| Crystal | Symmetry | System | Method | Remark | Result | observed |
|---|---|---|---|---|---|---|
| Ta (tantalum) | Im-3m, No. 229 | isolated 0.66 nm thick (100) slab, 4-monolayer film, J ∥ [011], 300 K | RPBE on rescaled r2SCAN geometries | not checked against measurements | ballistic conductance per width 6.29 G₀/nm; ballistic conductance per cross-sectional area 0.730 ×10¹⁵ S/m²; ratio to the bulk's ballistic conductance per area 0.433; ratio to the bulk's conductivity (at the same constant relaxation time) 0.274 | - |
| Σ17 (530)[001] symmetric tilt grain boundary in β-Sn | - | - | r2SCAN meta-GGA | not checked against measurements; r2SCAN puts another bulk phase lower; the work of separation may be too high; may depend on the cell's size; the boundary is a wide layer | work of separation 0.75 J/m² | - |
| amorphous multicomponent oxide with In, Ga and Zn cations in a mole ratio of 2:1:1 | - | O atom (neighbours In at 2.04 Å (which has 4 O), In at 2.15 Å (6 O), In at 2.20 Å (5 O), In at 2.24 Å (6 O); 2.71 Å from the defect) at an O vacancy (charge +1; the missing O was bonded to 3 In and 1 Ga; nearest metals In at 1.9 Å, Ga at 2.2 Å, In at 2.7 Å, In at 3.4 Å and In at 3.6 Å) | LAK on r2SCAN geometries | not checked against measurements; a learned potential made the glass; this form is never the stable one in HSE06 | isotropic ¹⁷O hyperfine coupling -60.3 MHz; principal ¹⁷O hyperfine value (smallest in size) -50.7 MHz; principal ¹⁷O hyperfine value (middle in size) -51.0 MHz; principal ¹⁷O hyperfine value (largest in size) -79.1 MHz | - |
| low quartz (silica) | - | Ag_{i}, charge +2, spin 1/2, about C2 symmetry, nucleus: O with 2 Si at 1.57 to 1.63 Å, 4.16 Å from the atom with the most spin, mean of 2 alike | HSE06 hybrid DFT | - | isotropic ¹⁷O hyperfine coupling a -0.69 MHz; axial ¹⁷O hyperfine coupling b (A∥ = a + 2b) -1.63 MHz; quadrupole coupling eQVzz/h of ¹⁷O -5.31 MHz; field-gradient asymmetry η 0.12; net spin on the atom (in its Voronoi cell) 0.009 electrons; net p spin on the atom (in its PAW sphere) 0.008 electrons | - |
| splitting of the Si–O linkage of Si(NH2)2(OH)-OSiH3 (a molecular model of silicon oxynitride) by the F⁻ anion in aqueous media | - | associative pathway, 3 additional explicit waters, etchant concentration 1 mol/L | DLPNO-CCSD(T)/CBS//B3LYP-D4 plus ωB97M-V/SMD solvation | this method missed its lab check; the change with temperature is unreliable | log10 of the Eyring rate per bond in s⁻¹ (80 °C, 1 mol/L of etchant) 0.6 | - |
| bare α-Al2O3(0001) | - | F atom (in C2F3O2; bonded to C; one of 2 alike) of reacted CF3COOH (split into C2F3O2 (on Al) and H (on O)), coverage 0.73 per nm² | PBEsol ΔSCF on r2SCAN+rVV10 geometries | its lab check passed, but had no case like this; other products may be lower | core-level F 1s binding energy (from the vacuum level of the adsorbate-free surface, calibrated to one measured line) 693.93 eV | - |
| monoclinic zirconium dioxide | - | H_{i}-H_{i} pair, charge -1, spin 1/2, about C1 symmetry, nucleus: Zr with 7 O at 2.11 to 2.29 Å and 1 H at 2.40 Å, with the most spin | PBEsol on HSE06 geometries | not checked against measurements; this charge is never the stable one; the sign means little, as η is near 1 | quadrupole coupling eQVzz/h of ⁹¹Zr 16.9 MHz | - |
| 4H-silicon carbide | - | Si_{C}-Va_{C} pair, 4H polytype, charge +1, spin 1/2, on the quasi-cubic site of C and the quasi-cubic site of C, about C1 symmetry, nucleus: Si with 4 Si at 2.16 to 2.21 Å, part of the defect, 3.5 Å from the atom with the most spin | DD-PBE0 on HSE06 geometries | the isotropic part lacks core polarization | isotropic ²⁹Si hyperfine coupling a -3.75 MHz; axial ²⁹Si hyperfine coupling b (A∥ = a + 2b) -4.63 MHz | - |
| gaseous AsFBr | - | name: bromofluoroarsenic | ωB97M-V//ωB97X-D3(BJ) | a ground state's spin is unsure | As 4p share of the extra electron's orbital in the relaxed anion 87 %; Br 4p share of the extra electron's orbital in the relaxed anion 6 %; F 2p share of the extra electron's orbital in the relaxed anion 5 %; root-mean-square radius of the extra electron's orbital in the relaxed anion 1.8 Å | - |
| bare W(110) | - | Mo(CO)6 adsorbed on a full inhibitor layer of ethanol (bound by EtOH → C2H5O* + ½ H2; 6.7 per nm²), 1.48 nm² cell | r2SCAN+rVV10 | not checked against measurements; it binds more strongly between the inhibitors | molecular adsorption energy (negative if bound) -0.43 eV | - |
| amorphous Al2O3 on amorphous In3GaZn2O8 | - | O atom (bonded to 3 Al at 1.76 to 1.79 Å; 1.4 Å into the amorphous Al2O3 from the interface) in a stack | HSE06 ΔSCF | atoms' shifts narrowly missed their lab check; one small model of the interface; includes this model's interface dipole | core-level O 1s binding-energy shift (relative to the mean line inside the amorphous In3GaZn2O8) 1.61 eV | - |
| formation of As(OH)3 and SiF(OH)3 from HF and Si(OH)3(OAs(OH)2) in an aqueous medium | - | undissociated solutes at 1 mol L⁻¹ in pure water, no explicit solvent molecules | PBE0-D3(BJ)/SMD//B3LYP-D4 | checked against only a few measurements; the continuum hydrates HF too weakly | Gibbs energy of reaction at 25 °C -40.8 kJ/mol | - |
| Si-N bond scission by aqueous H3PO4 in SiH(OH)2-NHSiH3 (a model cluster for Si3N4) | - | 3 additional explicit water molecules, 1 M etchant, associative pathway, not the lowest path found | LC-ωPBE-D3(BJ)/SMD//B3LYP-D4 | this method missed its lab check; ωB97M-V's Si-N barriers are far below those from measured etch rates | Gibbs energy barrier at 25 °C (largest rise from the reactants or any minimum reached first) 47.8 kJ/mol | - |
| Σ5 (210)[001] symmetric tilt grain boundary in C11b MoSi2 | - | - | r2SCAN meta-GGA | - | radius of the largest interstitial hole, to the nearest nucleus 2.05 Å | - |
| BaAg | Pnma, No. 62 | b < c < a | r2SCAN meta-GGA | - | lattice constant a 8.754 Å; lattice constant b 4.971 Å; lattice constant c 6.647 Å | a = 8.657, b = 4.982, c = 6.651 Å (diffraction, on the paper's own axes) |
| Rh (rhodium metal) | Fm-3m, No. 225 | (111)[11-2] shear test under a steady hydrostatic tensile preload of 2 GPa, otherwise free to deform, stress and strain zeroed after preloading | r2SCAN meta-GGA | - | true shear stress (at 1.4% shear strain) 1.94 GPa; true shear stress (at 3.5% shear strain) 4.66 GPa; true shear stress (at 7% shear strain) 8.48 GPa; true shear stress (at 10.5% shear strain) 11.1 GPa; true shear stress (at 12.2% shear strain) 11.8 GPa; true shear stress (at 14% shear strain) 12.1 GPa | - |